Calculated properties

Crystal, Space group, System, Method, Remark, Result, experiment
LiTaSiO5, Cc, -, PBE0, -, calculated minimum vertical gap between the valence and conduction bands 6.31 eV; mass per unit volume 5.15 g/cm3, -
Ag1 La1 O3, #62, -, DFT-HSE06, -, calculated minimum vertical gap between the valence and conduction bands 1.73 eV, -
Au1 Cl3 Cs1, #127, -, rev-vdW-DF2, -, magnetic moment per atom 0.00 μ_B/atom, -
orthorhombic Sb2S3, -, carriers: electrons, "a thermal average over PBEsol's bands (fitted to HSE06's, with spin-orbit coupling)", -, conduction-band conductivity mass m*_σ based on HSE06 band energies 0.476 m0, -
zavaritskite (BiOF), P4/nmm, -, vdW-DF-cx, -, E_form -1.90 eV per atom, -
Li2 Rh2 Y1, #139, -, DFT-r2SCAN, -, maximum phonon frequency ω_max at the Gamma point (no NAC) 464 1/cm; lowest optical phonon frequency 71 1/cm; phonon ω_rms 235 1/cm, -
H1 I1 O4 Zn1, #9, -, DFT-HSE06, -, calculated band gap 4.97 eV, -
fluorite-type BaF2, -, -, optB86b-vdW, -, volume 19.7 Å^3/atom, volume = 19.86 Å³/atom (diffraction)
3R-WS2, R3m, -, DFT-HSE06, -, calculated band gap 1.63 eV, optical gap = 2.07 eV (3R)
ScO(OH), Pmn21, -, DFT-r2SCAN, without LO-TO splitting, ω_max(Γ) 3128 1/cm, -
monoclinic PbSeO4, -, -, r2SCAN+rVV10, -, mass per unit volume 6.57 g/cm3; energy above the convex hull of competing phases -108 meV per atom; E_coh per atom 3.96 eV per atom, "density = 6.49 g/cm³ (α, X-ray powder diffraction)"
S6 Ta2 Ti1, #162, -, DFT-r2SCAN, -, solar-weighted absorptance of a planar surface 61 %; quasi-static Q_LSPR (−ε_1/ε_2) at 633 nm 0.00; optical reflectance for 633 nm light 40 %; daylight transmittance at a film thickness of 10 nm 52 %; reflectance difference between polarizations at 633 nm 23 points; avg. imaginary dielectric constant from band-to-band transitions (800–2500 nm) 3.7, -